According to MACE-MPA-0 (machine-learned potential), In₃Al₂N₂Sb₃ (space group No. 160) (remark: without LO-TO splitting) has a highest Γ-point phonon frequency of 687 cm⁻¹.
According to GGA-PBEsol, MgAl₂S₄ (space group No. 166) has a calculated direct gap Eg,dir of 2.038 eV. When MgAl2S4 (Pnma) is measured, the band gap is 4.14 eV (single crystal, 300 K, optical energy gap).
At the SevenNet-0 (machine-learned potential) level, FeIrMnGa (space group No. 216) shows a B0 of 180 GPa.
According to r2SCAN meta-GGA, BaP₂HfO₆ (space group No. 166) (lattice fixed to that of BaB₂HfO₆) (remark: doubtful: a control may not isolate what it is meant to, or may not be quite as described) has a calculated direct gap Eg,dir of 3.798 eV.
At the BEEF-vdW level, Sn2Si4C3Ge3 (space group Pmm2) (-1% biaxial strain in the (010) plane) shows a calculated band gap of 0.0 eV.
According to r2SCAN+D4, C₁₂H₁₈Cd₂Cl₄N₆Te₂ (space group No. 2) (remark: doubtful) has a me* of 4.96 m0.
At the GGA-PBEsol level, SrSc₄Ga₅ (space group No. 123) shows a volume of 20 Å3/atom.
According to HSE12s, CsKInBi (space group No. 160) (at p = 1.5 GPa) has a calculated direct gap Eg,dir of 1.016 eV.
According to HSE06 hybrid DFT, CMn₂ (space group No. 12) (+−+− spin arrangement) has a calculated band gap of 0.0 eV.
According to rVV10, Si₃C₂Sn (space group No. 156) has a calculated band gap of 0.0 eV.
At the r2SCAN+rVV10 level, Pd₃Pt₃Ge₈ (space group No. 10) shows a N(E) within ~0.4 eV of EF of 0.336 states/eV per atom.
According to GGA-PBEsol, InGa₄N₅ (space group No. 8) (at p = 3 GPa) has a hole effective mass (harmonic mean over directions) of 0.320 m0.
According to HSE06 hybrid DFT, MgZr₄N₅ (space group No. 71) has a N(E) within ~0.2 eV of EF of 0.203 states/eV per atom.
At the GGA-PBEsol level, MgFeF₆ (space group No. 148) (remark: doubtful: the average over energy may be far from the value at the Fermi level itself, and can even change the other way) shows a N(E) within ~0.2 eV of EF of 0.601 states/eV per atom.
At the r2SCAN meta-GGA level, Ag₂FeGeSe₄ (space group No. 31) (remark: not the ground state; doubtful) shows a hole effective mass (harmonic mean over directions) of 1.244 m0.
According to EAM (force field), Co₂PdPtFe₈ (space group No. 12) has a volume of 12 Å3/atom.